DFT results

PBE run on ZnSiN2 (P-6m2) finished: formation enthalpy = 0.3 eV/atom
MACE-MPA-0 (machine-learned potential) run on CuSnO3 (R-3) finished: formation enthalpy = -1.2 eV/atom
PBE run on D023 ZrAl3 (I4/mmm, No. 139) (remark: doubtful: it includes the strain energy of another functional's geometry) finished: formation enthalpy = -0.5 eV/atom; vs experiment: formation enthalpy -206 kJ/mol, or -0.535 eV per atom (at 298 K, by solution calorimetry)
PBE run on Hf4Zr2NbN7 (C2/m, No. 12) finished: formation enthalpy = -1.7 eV/atom
MACE-MPA-0 (machine-learned potential) run on TaWMo (Amm2, No. 38) finished: formation enthalpy = -0.1 eV/atom
PBEsol run on Ba3SeTe2 (P-6m2, No. 187) finished: formation enthalpy = -1.8 eV/atom
PBE+U run on CaLaCrO4 (Cmcm) finished: formation enthalpy = -3.2 eV/atom
MACE-MPA-0 (machine-learned potential) run on full-Heusler MnNi2Sn finished: formation enthalpy = -0.2 eV/atom; vs experiment: formation enthalpy -118.8 kJ/mol (298 K, direct reaction calorimetry)
revTPSS run on Hf3NbO8 (Amm2, No. 38) (remark: doubtful: it includes the strain energy of another functional's geometry) finished: formation enthalpy = -3.2 eV/atom
PBEsol run on Ca3ReH7 (P6_3/mmc, No. 194) finished: formation enthalpy = -0.5 eV/atom
PBE+D3(BJ) run on Li2Be2CTe (P4mm, No. 99) finished: formation enthalpy = -0.1 eV/atom
PBEsol run on LaBiAl2O6 (P-3m1, No. 164) finished: formation enthalpy = -2.5 eV/atom
r2SCAN run on ZrMo2IrSi4 (Pm, No. 6) (remark: doubtful: it includes the strain energy of another functional's geometry) finished: formation enthalpy = -0.4 eV/atom
WC run on Ru2Ni5Ge2Si2 (P3m1, No. 156) (remark: doubtful: it includes the strain energy of another functional's geometry) finished: formation enthalpy = -0.3 eV/atom
r2SCAN run on GeTi2O6 (C222, No. 21) finished: formation enthalpy = -2.7 eV/atom
PET-OMAD-S (machine-learned potential) run on HfMoN2 (P-6m2, No. 187) finished: formation enthalpy = -1.1 eV/atom